According to RPBE, Zr2Nb3C2N3 [I4mm] has a density of states N(E) averaged over approximately E_F ± 0.2 eV of 0.375 states/eV per atom.
In the lab, CuCl2 (C2/m) shows an ordered moment of 0.5 μB (for Cu, at 2 K, by neutron diffraction, on a powder). At the rev-vdW-DF2 level, CuCl2 [Pnnm] (-3% biaxial strain in the (010) plane, other dimensions held) shows a density of states N(E) averaged over approximately E_F ± 0.2 eV of 0.464 states/eV per atom, a spin polarisation of the electronic states near the Fermi level of -10.04 %, a maximum spin magnetic moment on a single atom of 0.413 μ_B, a strain energy of 10.76 meV per atom and an average in-plane stress (tensile positive) of -2.282 GPa.
According to DFT (PBEsol), MnSnBi [Fmmm] (-2.25% biaxial strain in the (010) plane) has a density of states N(E) averaged over approximately E_F ± 0.2 eV of 0.606 states/eV per atom, a spin polarisation of the electronic states near the Fermi level of -12.14 % and a maximum spin magnetic moment on a single atom of 2.985 μ_B.
According to DFT (r2SCAN), Ag3Cu3Sn2 [Pm] has a density of states N(E) averaged over approximately E_F ± 0.2 eV of 0.279 states/eV per atom.
According to AM05+SOC, α-Pa has a density of states N(E) averaged over approximately E_F ± 0.2 eV of 2.405 states/eV per atom and a mean Fermi velocity ⟨v_F⟩ of 4.488 10⁵ m/s.
According to DFT-LDA, InBi [P4/nmm] has a density of states N(E) averaged over approximately E_F ± 0.2 eV of 0.259 states/eV per atom and a mean Fermi velocity ⟨v_F⟩ of 6.769 10⁵ m/s.
According to rev-vdW-DF2, Ta2VC3 [Immm] (+0.75% biaxial strain in the (100) plane) has a density of states N(E) averaged over approximately E_F ± 0.2 eV of 0.417 states/eV per atom.
At the PBE+SOC level, Rb2SbBr6 [Fm-3m] (-3% biaxial strain in the (001) plane) shows a density of states N(E) averaged over approximately E_F ± 0.2 eV of 0.312 states/eV per atom.
According to DFT-LDA, Hf2Nb3 [Fmmm] (-0.75% biaxial strain in the (100) plane) has a density of states N(E) averaged over approximately E_F ± 0.2 eV of 1.597 states/eV per atom.
According to DFT (PBE), W2Ta [P-3m1] (on the lattice of W2Mo) has a density of states N(E) averaged over approximately E_F ± 0.2 eV of 0.422 states/eV per atom.
At the DFT (PBE) level, cuprostibite (Cu2Sb) (-1.5% biaxial strain in the (001) plane) shows a density of states N(E) averaged over approximately E_F ± 0.2 eV of 0.320 states/eV per atom, a strain energy of 3.354 meV per atom and an average in-plane stress (tensile positive) of -2.164 GPa.
According to DFT-LDA, BaSbPO2 [P4/mmm] has a density of states N(E) averaged over approximately E_F ± 0.2 eV of 0.480 states/eV per atom.
At the DFT (PBE) level, InGaPSb [R3m] (+2.25% shear strain between [0001] and [1-100]) shows a density of states N(E) averaged over approximately E_F ± 0.2 eV of 0.160 states/eV per atom, a mean Fermi velocity ⟨v_F⟩ of 3.624 10⁵ m/s, a strain energy of 1.002 meV per atom and a shear stress σ_s of 0.503 GPa.
At the r2SCAN+D3(BJ) level, CuZn2Te3 [P3m1] (at 2 GPa) shows a density of states N(E) averaged over approximately E_F ± 0.2 eV of 0.359 states/eV per atom.
At the DFT-LDA level, CdCuO2 [P3m1] (+2.4% uniaxial strain along [0001], other dimensions held) shows a density of states N(E) averaged over approximately E_F ± 0.2 eV of 0.748 states/eV per atom and a maximum spin magnetic moment on a single atom of 0.003 μ_B.
According to optB88-vdW, Mn2Fe2Co [Cm] (+2.4% biaxial strain in the (001) plane) (remark: doubtful) has a density of states N(E) averaged over approximately E_F ± 0.2 eV of 1.519 states/eV per atom, a spin polarisation of the electronic states near the Fermi level of -9.77 % and a maximum spin magnetic moment on a single atom of 1.286 μ_B.
According to PBE+D3(BJ), 1T-NbSe2 (-3% biaxial strain in the (0001) plane) has a density of states N(E) averaged over approximately E_F ± 0.2 eV of 0.517 states/eV per atom, a mean Fermi velocity ⟨v_F⟩ of 5.603 10⁵ m/s, a strain energy of 21.57 meV per atom and an average in-plane stress (tensile positive) of -5.883 GPa.
At the DFT-LDA level, rock-salt TiC [Fm-3m] shows a density of states N(E) averaged over approximately E_F ± 0.2 eV of 0.148 states/eV per atom.
According to DFT (PBEsol), TiTa2NbC4 [P2/m] has a density of states N(E) averaged over approximately E_F ± 0.2 eV of 0.339 states/eV per atom.
At the optB88-vdW level, NbO2 [P6_3/mmc] shows a density of states N(E) averaged over approximately E_F ± 0.2 eV of 0.770 states/eV per atom.
In the lab, Pd3Fe (Cu3Au type, Pm-3m) shows an ordered moment of 3.1 μB (for Fe, atomically ordered, neutron diffraction). According to DFT (PBE), Pd3Fe [I4/mmm] has a density of states N(E) averaged over approximately E_F ± 0.2 eV of 0.739 states/eV per atom, a mean Fermi velocity ⟨v_F⟩ of 2.964 10⁵ m/s, a spin polarisation of the electronic states near the Fermi level of -47.17 %, a maximum spin magnetic moment on a single atom of 3.257 μ_B and a ΔE relative to Pm-3m of 2.21 meV per atom.
At the DFT-LDA level, Hf4Ta [P-3m1] (at 0.5 GPa) shows a density of states N(E) averaged over approximately E_F ± 0.2 eV of 1.161 states/eV per atom.
According to rev-vdW-DF2, VPtS4 [P2/m] has a density of states N(E) averaged over approximately E_F ± 0.2 eV of 0.416 states/eV per atom, a spin polarisation of the electronic states near the Fermi level of 80.08 % and a maximum spin magnetic moment on a single atom of 1.100 μ_B.
At the PBE+D3(BJ) level, NbReS2Te2 [P-6m2] (at 1 GPa) shows a density of states N(E) averaged over approximately E_F ± 0.2 eV of 1.004 states/eV per atom.